r2SCAN meta-GGA run on Mo3Nb2HfN6 (space group P3m1, #156), uniaxial strain ∥ [1-100]: +1.5% finished: near-Fermi-level density of states (DOS, window half-width ≈ 0.4 eV) = 0.389 states/eV per atom, E(ε) − E(0) = 2.583 meV atom⁻¹, uniaxial stress σ (positive in tension) = 5.547 GPa
PET-MAD-S 1.6 (machine-learned potential) run on NbRu (space group R-3m) (remark: doubtful: it relaxed to a cell whose proportions differ from the given one's by over 8%) finished: volume per atom = 16.1 A^3/atom [experimental value: NbRu (P4/mmm): volume 15.21 Å³/atom (diffraction)]